[r2SCAN] LaPm2Si4 (Immm): B_0 = 89 GPa
[PBEsol] Pd13Al2 (P-1), elements: metals: energy cost of the most favourable interchange of two atoms of different species = -0.02 eV
[r2SCAN] BaHfSi3O9 (P-6c2), V_Si (q = 0), Si-rich: defect formation energy = 13.39 eV
[r2SCAN] RaPd6Ga4 (P-6m2): net magnetization = 0.00 μB per atom
[HSE06] CdGa4Sb4S (R3m): calculated E_gap = 0.70 eV
[r²SCAN+rVV10] TaSe7F48 (R-3), (02-21) surface plane (remark: may be polar): surface formation energy = 0.08 J/m^2
[the Bethe-Salpeter equation (on r²SCAN's bands)] LiGaS2 (Pna2_1), gap: G0W0: BSE binding energy of the lowest singlet exciton = 0.270 eV, E(first bright exciton) − E(S_1) = 0.000 meV, splitting between the lowest singlet and the first non-dark singlet = 0.000 meV, energy of the lowest singlet exciton relative to the lowest triplet = 216.2 meV
[DD-r²SCANH with spin-orbit coupling] wolframite-type GaTaO4: E_g^dir − E_g (DD-r2SCANH) = 0.21 eV
[r2SCAN] LaFeSi2 (Cmcm): energy cost of the most favourable interchange of two atoms of different species = 1.41 eV
[the study of a defect (r²SCAN, against HSE06's band edges)] Ag2CdSiSe2S2 (C2), P_S: energy of formation of the defect with the Fermi energy at the gap centre, in the growth limit that favours it = 0.98 eV
[r²SCANh] Li2VSiO5 (P4/nmm) (remark: the magnetic order is undecided): largest atom-resolved magnetic moment = 0.71 μ_B, magnetization = 0.00 T, ferromagnetic stabilization energy relative to the lowest competing magnetic order = -1 meV per magnetic atom [experimental value: ordered moment = 0.55 μB (powder, for V, 1.5 K, polarised neutron diffraction)]
[r2SCAN] BiPd3O6 (Cmmm): net magnetization = 0.00 μB per atom
[r²SCAN+rVV10] NaErS2 (I4_1/amd): shear elastic modulus = 43 GPa, E = 104 GPa
[RPBE] Fe6CoAl (P4/mmm), (100) surface plane, slab: large: E_ads(H) from RPBE = -0.596 eV
[r2SCAN] K2MoS4 (Pnma): shear elastic modulus = 9 GPa, E = 22 GPa
[r²SCAN+U+rVV10] Ca2Ni3O8 (C2/m): B_0 = 151 GPa
[r2SCAN] LaMg4Cu2 (P4_2/mnm): shear elastic modulus = 24 GPa, E = 63 GPa
[r2SCAN] ε-FeSi (P213): shear elastic modulus = 135 GPa, E = 329 GPa [experimental value: shear modulus = 116.5 GPa (ultrasonic interferometry with synchrotron X-rays), Young's modulus = 310 GPa]
[r²SCAN0] PbMg7Sc16O32 (P-43m): heat of formation = -3.55 eV atom⁻¹
[HSE06+D3] MgHgZn2Se4 (I-42m): heat of formation = -0.82 eV atom⁻¹
[r2SCAN] rock-salt CdS, B_i: volume change on inserting one B atom = 18.2 Å3, change in total cell magnetisation on addition of one boron atom = 0.00 μ_B
[r2SCAN] Mg8Mn3O11 (R-3m): largest atom-resolved magnetic moment = 4.19 μ_B, magnetization = 0.00 T, ferromagnetic stabilization energy relative to the lowest competing magnetic order = -68 meV per magnetic atom
[r²SCAN+rVV10] LiMgPdGa (F-43m): shear elastic modulus = 41 GPa, E = 106 GPa
[r²SCAN+U] BaCu3O4 (Cmmm): net magnetization = 0.00 μB per atom
[a search for surface states (r²SCAN)] MgGa2SnN4 (I-42m) (remark: may differ on a face or cut of like energy): calculated in-gap extent of unoccupied surface states below the bulk CBM = 0.17 eV, calculated in-gap extent of occupied surface states above the bulk VBM = 0.28 eV, calculated combined extension of occupied and unoccupied surface states into the gap = 0.45 eV
[r2SCAN] Sc2Co2Ni15 (R-3m): largest atom-resolved magnetic moment = 1.98 μ_B, magnetization = 0.58 T, abs(P(E_F)) = 68 %, ferromagnetic stabilization energy relative to the lowest competing magnetic order = 23 meV per magnetic atom
[r2SCAN] Cu13Si2 (P-1): density = 8.46 g/cm3, ΔE vs. competing phases = 28 meV/atom, atomization energy per atom = 4.02 eV atom⁻¹, D(E_F) = 0.27 per eV per atom
[r²SCAN+rVV10] GdZnGe (P6_3/mmc): atomic volume = 20.3 Å³ per atom
[r2SCAN] Ba2CuO2Cl (R-3m): depth of the hole polaron level = 1.11 eV, self-trapping energy of the hole polaron = 0.49 eV
[r2SCAN] RbTiTaO5 (Pnma): B_0 = 79 GPa
[r²SCAN+U] MnAl2O4 spinel (Fd-3m), V_O (q = 0): vacancy-induced change in total magnetic moment = 0.00 μ_B
[r²SCAN+rVV10] CuGaTeS (Cc): density = 5.45 g/cm3, ΔE vs. competing phases = 38 meV/atom, atomization energy per atom = 3.65 eV atom⁻¹